Sc at the Al position (Sc_Al) (6-fold site) in trigonal Cu2Al3 (space group P-3m1, No. 164) (1/27 substitution) was studied in OFR2 (remark: doubtful: it includes the strain energy of another functional's geometry), where its substitution energy equals 0.21 eV.
Within r2SCAN meta-GGA, orthorhombic SnGe5 (space group Cmc2_1, No. 36) is found to have an energy of formation of 0.04 eV/atom.
Neutral Rh on the Ge site (Rh_Ge) (site 3 of 3) in tetragonal Sr2Rh3PdGe4 (space group P-4m2, No. 115) (30-atom supercell, elemental reference states) was studied in BEEF-vdW (remark: doubtful: it includes the strain energy of another functional's geometry), where its defect formation energy equals 1.63 eV.
Within DFT-LDA, Bi substituting for Te (site 2 of 4) in WMoSe2Te2 (space group P3m1) (1 in 12) (remark: doubtful) is found to have a net spin moment of the cell of 0.250 μB and a largest spin moment on one atom of 0.056 μB.
TiSn2S2Te2Se2 (space group C2/m) was studied in r²SCAN+D3(BJ), where its volume equals 26.6 Å³/atom.
Within DD-RSH-CAM, Ni at the Rh position (Ni_Rh) in rhombohedral InRhF6 (space group R-3, No. 148) (1/4 substitution) (remark: doubtful) is found to have a calculated widest gap near the Fermi level of 4.571 eV and a net spin moment of the cell of 3 μB.
Experiment gives LiNbO3 (R3c) a band gap of 4.0 eV (approximate value). ferroelectric LiNbO3 (space group R3c, No. 161) was studied in r2SCAN meta-GGA, where its calculated widest gap near the Fermi level equals 3.982 eV and its calculated gap between filled and empty levels equals 3.982 eV.
Within HSE06 hybrid DFT, Cd substituting for Ga in Ga4GeSb2Te (space group I-42m) (1 in 16) (remark: doubtful: it includes the strain energy of another functional's geometry) is found to have a substitution energy of 0.91 eV.
Within WC, the (10-10) surface plane of hexagonal CaCu2Si (space group P6_3/mmc, No. 194) (slab thickness = 3.5 Å) is found to have a work function of 3.11 eV.
tetragonal La3RhSe2 (space group I4/mmm, No. 139) was studied in BEEF-vdW, where its calculated band gap equals 0.00 eV.
Within r2SCAN meta-GGA, neutral Rh on the Mg site (Rh_Mg) in tetragonal SrMgRh2Ge2 (space group P4mm, No. 99) (supercell of 24 atoms) is found to have a mean outward shift of the defect site's first shell of neighbours of -0.078 Å and a largest shift of a host atom of 0.295 Å.
BaNiSb (space group P213) was studied in r2SCAN meta-GGA, where its calculated band gap equals 0.00 eV.
Within PBEsol+SOC, neutral Zr on the Rh site (Zr_Rh) in cubic ZrRhAs (space group F-43m, No. 216) (supercell of 24 atoms) is found to have a calculated gap between filled and empty levels of 0.000 eV.
Cs at the Rb position (Cs_Rb) in cubic Rb2LiAlH6 (space group Fm-3m, No. 225) (1/8 substitution) was studied in BLYP+D3 (remark: doubtful: it includes the strain energy of another functional's geometry), where its substitution energy equals 0.23 eV.
Within r2SCAN meta-GGA, orthorhombic PtIn5 (space group Fmmm, No. 69) is found to have a density of states within about 0.4 eV of the Fermi level of 0.226 states/eV per atom.
A neutral Si-on-Ge antisite (site 4 of 7) in Ge7Si3 (space group Cm) (30-atom cell, Si-rich) was studied in DFT (PBEsol), where its defect formation energy equals 0.04 eV.
Within MACE-MPA-0 (machine-learned potential), orthorhombic NbTaW7 (space group Fmm2, No. 42) is found to have a volume of 16.5 Å³/atom.
Within HISS, K2MnHgCl6 (space group P-1) (remark: not the ground state; doubtful: the cells may differ in a second way, such as a distortion that only some of them made, so their differences needn't come from the stated change) is found to have a calculated band gap of 3.23 eV.
Experimentally, UO3 (P-3m1) has a band gap of 2.26 eV (film, UV-vis spectroscopy). P at the O position (P_O) (2-fold site) in α-UO3 (space group P-3m1, No. 164) (1/27 substitution) was studied in DFT (PBEsol), where its calculated widest gap near the Fermi level equals 0.440 eV and its calculated gap between filled and empty levels equals 0.000 eV.
A neutral Y interstitial (Y_i) in tetragonal YRhPt2 (space group P4/mmm, No. 123) (supercell of 32 atoms) was studied in HISS (remark: doubtful: the cell, or its vacuum, may be too small for this result), where its density of states within about 0.4 eV of the Fermi level equals 0.529 states/eV per atom.
perovskite ScVO3 was studied in r2SCAN meta-GGA, where its volume equals 10.2 Å³/atom.
Within AM05, the (110) surface plane of tetragonal HfTiCu (space group I4mm, No. 107) (slab thickness = 10.7 Å) is found to have a work function of 3.32 eV.
tetragonal LaRu2GeP (space group I4mm, No. 107) was studied in r²SCAN+SOC, where its density of states within about 0.2 eV of the Fermi level equals 0.423 states/eV per atom.
La at the Eu position (La_Eu) in tetragonal EuHCl (space group P4/nmm, No. 129) (1/8 substitution) was studied in DFT (PBEsol), where its substitution energy equals 0.83 eV.
hexagonal CsIrS2 (space group P6_3/mmc, No. 194) was studied in r²SCAN+D3(BJ), where its energy of formation equals -0.90 eV/atom.
Within DFT-LDA, monoclinic VSn3SSe7 (space group Cm, No. 8) is found to have a net moment of 0.00 μB/atom.
Within HSE06 hybrid DFT, a neutral vacant Pt site (Va_Pt) (next to 6 Au and 6 Pt) in trigonal Pt3Au2 (space group P-3m1, No. 164) (gold-rich, 35 atoms/cell) (remark: doubtful: it includes the strain energy of another functional's geometry) is found to have a defect formation energy of 1.42 eV.
A rhenium-on-selenium substitution (site 1 of 3) in hafnium triselenide (space group P2₁/m, no. 11) (1 in 24) was studied in rVV10, where its density of states within about 0.4 eV of the Fermi level equals 0.264 states/eV per atom.
Within HSE06 hybrid DFT, Ag at the Mg position (Ag_Mg) in orthorhombic MgYRh (space group Pnma, No. 62) (1/8 substitution) is found to have a density of states within about 0.4 eV of the Fermi level of 0.408 states/eV per atom.
Within DFT (PBEsol), Ga at the Si position (Ga_Si) (site 3 of 3) in rhombohedral Si7CGe6 (space group R3, No. 146) (1/14 substitution) is found to have a substitution energy of 0.51 eV.
Within N12, Al at the Nb position (Al_Nb) in hexagonal NbAu2 (space group P6/mmm, No. 191) (1/9 substitution) (remark: doubtful) is found to have a substitution energy of 0.63 eV.
Neutral Zr on the Ag site (Zr_Ag) in tetragonal Zr4Ag (space group I4/mmm, No. 139) (zirconium-rich, 25 atoms/cell) was studied in HSE06 hybrid DFT (remark: doubtful: it includes the strain energy of another functional's geometry), where its defect formation energy equals 1.60 eV.